DFT results

crystal & symmetry & case & experiment & method & calculated band gap [eV] \\
\hline
delafossite GaCuO₂ & R-3m & - & band gap 2.55 eV (powder, optical absorption) & an optimally tuned hybrid with spin-orbit coupling & 2.98 \\
KYMn2Te4 & Cm & - & - & DFT-r2SCAN & 1.40 \\
Be2PF & R-3m & - & - & DFT-HSE06 & 2.82 \\
InPS₄ & I-4 & start: r²SCAN & band gap 3.44 eV & GW (G₀W₀@r2SCAN) & 3.91 \\